SiGe [P63/mmc], -1.2% uniaxial strain along [11-20] by PET-OMat-S (machine-learned potential) (remark: without LO-TO splitting) → highest optical phonon frequency at Γ 460 cm⁻¹; vs lab value: Si0.5Ge0.5 (diamond-type random alloy, Fd-3m): highest zone-centre phonon = 490 cm⁻¹ (film, 300 K, Raman scattering)
Cu4As2S [#123] by PET-OMat-S (machine-learned potential) → C11 142.3 GPa, C12 59.20 GPa, C13 47.56 GPa, C33 160.4 GPa, C44 4.87 GPa